DFT (PBEsol) gives C2Ge2PbZr3 (Cmm2) (remark: doubtful: it includes the strain energy of another functional's geometry) a formation energy of 0.2 eV per atom.

r2SCAN meta-GGA gives KCaZrNbO6 (F-43m) a calculated smallest valence-to-conduction band gap at the same k-point of 2.890 eV.

DFT (PBE) predicts that NiAs-type CrSb (spin-polarized, FM) has a magnetization M of 1.4 μB per atom.

DFT (PBE) gives Cd2S3Zn (I-4m2) ((001) plane strained biaxially by -3%) a volume of 23 Å3/atom.

revTPSS predicts that Cd3HgSeTe3 (R3m) (remark: doubtful: it includes the strain energy of another functional's geometry) has a formation energy of -0.3 eV per atom.

PET-OMat-S (machine-learned potential) predicts that HfPdSi2 (Pmc21) has a lowest q = 0 optical phonon frequency ν_opt (minus sign if imaginary) of 71.06 cm⁻¹.

r2SCAN+D3(BJ) gives AlAuF4 (Cmmm) (remark: doubtful) a b lattice parameter of 7.899 Å.

DFT (PBEsol) predicts that LaNbO4 (P-4m2) (on the lattice of LuNbO4) (remark: doubtful) has a calculated energy gap of 0.9 eV. Measurements on unstrained LaNbO4 (monoclinic fergusonite, C2/c) find a band gap of 4.35 eV (powder, UV-vis diffuse reflectance).

DFT (PBEsol) predicts that half-Heusler BiPdY (F-43m) (remark: without LO-TO splitting) has a highest phonon wavenumber at q = 0 (without LO–TO splitting) of 164 cm⁻¹.

r2SCAN meta-GGA predicts that GaO3Sc (P63/mmc) has a CBM effective mass of 0.39 m₀.

DFT (PBEsol) predicts that LiAlO2 (R3m) has a formation energy of -2.7 eV per atom. Measurements on LiAlO2 (phase not stated) find a formation enthalpy of -3.084 eV/atom.

DFT-LDA gives BiCuOSe (P4/nmm) a lowest q = 0 optical phonon frequency ν_opt (minus sign if imaginary) of 49.53 cm⁻¹.